With hybrid DFT (HSE06), we obtain for VPd2Ag(110) in P4/mmm, tetragonal (3.9 Å thick) (remark: doubtful: it includes the strain energy of another functional's geometry) a surface energy per unit area of 1.09 J/m².
With DFT (r2SCAN), we obtain for WC-type RuB a lattice parameter along the a axis of 2.857 Å and a cell length c of 2.845 Å. Experimentally, it has a = 2.851, c = 2.855 Å (experimental value quoted from the source's ref. 10).
Calculations on a neutral vacant As site in GaAl3P3As in Pm, monoclinic (32-atom supercell) with hybrid DFT (HSE06) yield a theoretical HOMO-LUMO energy gap ΔEHL of 0.000 eV.
With r2SCAN+rVV10, we obtain for substitutional Cl on the Se site (6-fold site) in K2PbZrSe4 in P2/m, monoclinic (on 1 of 16 sublattice sites) a total spin magnetic moment of the cell of 1 μB and a largest atomic spin magnetic moment of 0.273 μB.
With hybrid DFT (HSE06), we obtain for a (101) film of Nb4CrSi3 (thickness t ≈ 9 Å) (remark: doubtful: this k-mesh is coarse for a metal) a WF of 4.15 eV.
With HISS, we obtain for CoIn2(100) in Fddd, orthorhombic (6.4 Å thick) a WF of 4.12 eV.
With DFT (r2SCAN), we obtain for Ti3Co5Al2 in P4/mmm, tetragonal a density of electronic states g(E) within roughly 0.2 eV on either side of the Fermi level of 0.352 states/eV per atom, a spin polarisation in the vicinity of the Fermi level of 78.82 % and a largest atomic spin magnetic moment of 1.341 μB.
With r2SCAN+rVV10, we obtain for Nb3Mo5 in Im-3m, cubic a density of electronic states g(E) within roughly 0.4 eV on either side of the Fermi level of 0.543 states/eV per atom.
With DFT (PBEsol), we obtain for a neutral Ca interstitial in Ca6AgGa5 in Cmmm (36-atom cell, from the pure elements) (remark: doubtful) an E_f of 2.13 eV.
Calculations on Pt2CuZn in R-3m, rhombohedral with DFT (LDA) yield a density of electronic states g(E) within roughly 0.2 eV on either side of the Fermi level of 0.481 states/eV per atom and an average vF of 6.971 10⁵ m/s.
With optB88-vdW, we obtain for Se substituting for S in AgHS in C2/m (1 in 16) a theoretical maximum gap around the Fermi energy of 0.568 eV and a theoretical HOMO-LUMO energy gap ΔEHL of 0.568 eV.
With MACE-MPA-0 (machine-learned potential), we obtain for Cs2Rh2NiS4(110) in Fmmm, orthorhombic (7.6 Å thick) a surface energy per unit area of 0.70 J/m².
Calculations on substitutional Pb on the In site (site 2 of 2) in In2GaP3 in R3, rhombohedral (on 1 of 16 sublattice sites) with DFT (r2SCAN) yield an energy of substitution of 1.84 eV.
Calculations on a neutral vacant Sc site (5-fold site) in Sc2S in P4/nmm, tetragonal (24-atom supercell) with DFT (PBEsol) yield a density of electronic states g(E) within roughly 0.4 eV on either side of the Fermi level of 0.831 states/eV per atom.
Calculations on InGa4P2As3 in I-4m2, tetragonal with DFT (LDA) yield a theoretical maximum gap around the Fermi energy of 0.391 eV and a theoretical HOMO-LUMO energy gap ΔEHL of 0.391 eV.
With DFT (PBEsol), we obtain for wurtzite BP a theoretical bandgap of 0.82 eV. Experimentally, BP (adamantine, F-43m) has a band gap of 2.0 eV (300 K).